DFT results

InGaS2 in P63mc, under +1.5% of biaxial strain in the (0001) plane by HSE03 => theoretical widest gap near the Fermi level 1.418 eV, theoretical gap between filled and empty levels 1.418 eV
orthorhombic In2AsSb in Pmn2_1 by GGA-PBE => energy of formation -0.17 eV per atom
trigonal AlTlPAs in P3m1, tin dopant on an arsenic site (next to 1 Al and 3 Tl), dopant: Sn, 12.5% by HSE => theoretical gap between filled and empty levels 0.000 eV
trigonal NbWS2Se2 in P3m1, antimony dopant on a sulfur site (next to 3 W), sublattice concentration 1/8 by GFN1-xTB (tight binding) => density of states within about 0.4 eV of the Fermi level 0.584 states/eV per atom
trigonal Al2AsP in P3m1, (11-20) face, 7.9 Å thick by HSE06@PBE => ionization potential 6.08 eV
hexagonal intermetallic HfZr in P-6m2, niobium dopant on a zirconium site, doped at 1 in 18, biaxially strained by +2% in the (0001) plane by GGA-PBEsol => substitution energy 0.66 eV
rock-salt CaSe, (001) face, 11.8 Å thick by LDA => ionization potential 5.09 eV
rhombohedral magnesium cadmium zinc oxide Mg2CdZn3O6 in R3 by HSE06+D3(BJ) => theoretical band gap 2.94 eV
hcp Rh in P63/mmc by optB88-vdW => density of states within about 0.2 eV of the Fermi level 1.690 states/eV per atom
As4Se3S3, freestanding sheet by HSEsol (remark: doubtful) => ionization potential 6.27 eV
hexagonal WZrCS in P-6m2, oxygen dopant on a sulfur site (next to 6 Zr), sublattice concentration 1/8 by GGA-PBEsol => substitution energy -1.32 eV
Fe2Co, (010) film, about 8 Å thick ({110} on the underlying cubic axes), with Ru for the outermost Fe by LDA => net moment 1.30 μB per atom
trigonal cadmium magnesium telluride CdMgTe2 in P3m1, (11-20) face, 11.4 Å thick by r²SCAN => surface energy 0.30 J/m²
orthorhombic calcium indium oxide Ca2In2O5 in Ima2, mercury dopant on an indium site (4-fold site), sublattice concentration 1/8 by PET-OMat-S (machine-learned potential) => substitution energy 3.47 eV
rhombohedral Sb2SeTe2 in R-3m, freestanding sheet, number of layers: 1 by HSE => theoretical smallest direct gap 1.174 eV [measured: bulk Sb2SeTe2 (alloy, R-3m): band gap = 0.24 eV (300 K, infrared transmission)]
monoclinic intermetallic AlPb in C2/m, (100) face, 15.8 Å thick by BLYP (remark: doubtful: it includes the strain energy of another functional's geometry) => surface energy 0.07 J/m²
trigonal Ge3Si3C2 in P3m1, gallium dopant on a silicon site (site 2 of 3), sublattice concentration 1/12 by PET-OMAD-S (machine-learned potential) => substitution energy -0.52 eV
zinc-blende SiC, (110) face, H-terminated 18.6 Å slab by LDA => ionization potential 5.20 eV
platinum selenide PtSe2, phosphorus dopant on a selenium site in a sheet, sublattice concentration 1/24 by GGA-PBEsol => lattice constant a 3.705 Å, height between the outermost atoms 2.640 Å, mean distance from the doped site to its 3 nearest neighbours 2.329 Å, change in area per atom 0.203 %
beta-Si3N4 in P6_3/m, (0001) face, 5.9 Å thick by PET-MAD-S 1.6 (machine-learned potential) => surface energy 2.89 J/m² [measured: Si3N4 (phase not stated): mean surface energy = 1.8 J/m² (powder, clean, not oxidised)]
monoclinic BiSbTe3 in C2/m by PBE+D3(BJ) => volume 32.6 Å³ per atom
body-centered cubic K, (001) face, 15.6 Å thick by r2SCAN+rVV10 => work function 2.22 eV [measured: K (bcc, Im-3m): work function = 2.3 eV (polycrystal, photoelectric)]
clinoenstatite-type MgGeO3, (001) face, 10.2 Å thick by GGA-PBE (remark: doubtful: it includes the strain energy of another functional's geometry) => surface energy 1.06 J/m²
rhombohedral intermetallic Zr2Ta3 in R-3m, (0001) face, 4.9 Å thick by RPBE (remark: doubtful: it includes the strain energy of another functional's geometry) => surface energy 1.62 J/m²